crystal	space group	experimental value	functional	remark	calculated electronic band gap [eV]
MgPt3O6	Cmmm, orthorhombic	-	HSE06	-	1.33
tetraarsenic hexoxide (As4O6)	Fd-3m, cubic	band gap = 4.0 eV (senarmontite type)	HSE06	-	5.40
GeSiO3	R-3	-	HSE06+D3	-	2.27
AgCd2GaSe4	Cm, monoclinic	AgCd2GaSe4 (phase not stated): band gap = 1.74 eV (77 K, approximate value)	HSE06	-	0.67
Zr2Fe2Ni5	C2/m, monoclinic	-	r2SCAN	-	0.00
CsNiI3	P6_3/mmc, hexagonal	optical gap = 1.47 eV (powder, diffuse reflectance)	HSE06	-	2.67
Li8Fe4O11	P1	-	r2SCAN+U+rVV10	-	0.81
Li2CdSiTe4	I-42m, tetragonal	-	HSE06	-	2.09
silicon monotelluride (SiTe)	P-3m1, trigonal	SiTe (amorphous): optical gap = 1.24 eV (mobility edge to mobility edge transition, pump-probe reflectivity)	HSE06	-	0.00
AgIn5S8	F-43m	AgIn5S8 (Fd-3m): band gap = 1.8 eV (300 K)	an optimally tuned hybrid with spin-orbit coupling	-	1.20
MgGaF5	C2221	-	r2SCAN0	-	9.93
Zn3MnS4	P3m1	-	HSE06	-	3.44
Zn2AlO2N	Cmc2_1, orthorhombic	-	DD-r2SCANH with spin-orbit coupling	-	4.25
Ti2Sn3O10	P-42_1m, tetragonal	-	HSE06	-	3.37
CaAl2Si2-type BaMg2As2	P-3m1, trigonal	-	HSE06	-	1.66
delafossite silver aluminum oxide	R-3m, rhombohedral	band gap = 3.2 eV (3-layer polytype, powder, diffuse reflectance)	HSE06	-	2.81
Ti4O5	I4/m, tetragonal	-	r2SCAN+U	-	0.57
Sm2TlTe	Fm-3m	-	HSE06	4f levels left out	0.00
BaSr11Al4O16F4	P422	-	HSE06	-	6.08
Y3FeO6	R-3, rhombohedral	-	r2SCAN+U	-	2.92
CdGa4As4S	R3m, rhombohedral	-	DD-RSH-CAM with spin-orbit coupling	-	1.30
Sc3AsS2	C2/m, monoclinic	-	r2SCAN	-	0.00
HgMn2Te4	Fd-3m	-	r2SCAN	-	0.00
Mg2MnF6	P-31m	-	r2SCAN	-	4.27